First-principles data

Task: estimate the GGA-PBE result for Ho$_{4}$Co$_{7}$Si$_{2}$ (space group Pbam).
Answer: a-axis lattice constant 6.582 Å, cell parameter along the b axis 16.15 Å and c lattice constant 3.858 Å

Task: estimate the r2SCAN meta-GGA result for Pb$_{2}$TiRuO$_{6}$ (space group Pmm2) ((001)-plane biaxial strain: +0.8%).
Answer: magnetization M 0.20 Bohr magnetons per atom

Task: estimate the GGA-PBEsol result for InPbSi (space group P63/mmc) (at 0.5 GPa).
Answer: theoretical band-gap energy 0.00 eV

Q: What does DFT-LDA give for ScGe$_{2}$SbSe$_{5}$ (space group P3m1)?
A: The harmonic mean of the directional hole effective masses is 0.937 m_e.

Q: What does CHGNet 0.3.0 (machine-learned potential) give for Ti4FeS8 (space group C2/m) (at 5 GPa)?
A: The cell volume per atom is 16.0 A^3/atom.
Measurements on Ti4FeS8 (C2/m) at ambient pressure find a volume of 17.82 Å³/atom (diffraction).

Q: What does GGA-PBEsol give for Pb4SnS2Te3 (space group C2/m) (+1% biaxial strain in the (001) plane, other dimensions held) (remark: doubtful: the gap is so narrow that the bands may be crossed or inverted)?
A: The theoretical minimum direct band gap is 0.086 eV.

Q: What does PBE+D3(BJ) give for In4TeSeS2 (space group P3m1) (+1% biaxial strain in the (0001) plane)?
A: The a-axis lattice constant is 4.079 Å, the c lattice constant is 16.52 Å, the density ρ is 5.094 g cm⁻³, the average nearest-neighbour interatomic distance is 2.661 Å, the min. S–1NN distance is 2.587 Å and the maximum first-shell S–neighbour separation r$_{max}$ is 2.589 Å.

Task: estimate the PW91 result for ZrTi$_{2}$MoSi$_{8}$ (space group C222).
Answer: DOS within ~0.4 eV of E$_{F}$ 0.347 states/eV per atom

Q: What does PBE+D3(BJ) give for InGa$_{3}$Se$_{3}$S (space group P3m1) ((0001)-plane biaxial strain: +2%)?
A: The lowest Γ-point phonon frequency excluding acoustic modes (imaginary reported as negative) is 20.86 cm-1.

Task: estimate the PET-OMAD-S (machine-learned potential) result for CrMoO6 (space group P4/mmm).
Answer: lowest Γ-point phonon frequency excluding acoustic modes (imaginary reported as negative) -512.9 cm-1

Task: estimate the PET-OMat-S (machine-learned potential) result for Nb$_{2}$W$_{2}$As$_{3}$P$_{5}$ (space group Cm).
Answer: Voigt–Reuss–Hill shear modulus 94.71 GPa, Hill Young's modulus E$_{H}$ 231.5 GPa, Poisson's ratio ν$_{H}$ in the Hill approximation 0.222, polycrystalline longitudinal sound velocity 5.823 km/s, v$_{t}$ (polycrystal) 3.480 km/s and elastic Debye temperature θ$_{D}$ 450.3 K

Task: estimate the RPBE result for In$_{2}$CN (space group R-3m) (same cell size and shape as Sc$_{2}$CN).
Answer: DOS within ~0.2 eV of E$_{F}$ 0.404 states/eV per atom and mean Fermi velocity ⟨v$_{F}$⟩ 5.216 10⁵ m/s

Task: estimate the PW91 result for TaSbO$_{5}$ (space group I4mm).
Answer: theoretical minimum direct band gap 2.026 eV

Task: estimate the MACE-MPA-0 (machine-learned potential) result for NiRu2Co (space group P-6m2).
Answer: formation energy from the elements 0.15 eV per atom

Task: estimate the r2SCAN+SOC result for Li$_{4}$GaBSb$_{2}$ (space group R-3m).
Answer: theoretical band-gap energy 0.00 eV

Task: estimate the MACE-MPA-0 (machine-learned potential) result for Sn$_{4}$S$_{5}$Se$_{3}$ (space group Cm) (ε_[100] = -1.6%, uniaxial).
Answer: cell volume per atom 25.1 A^3/atom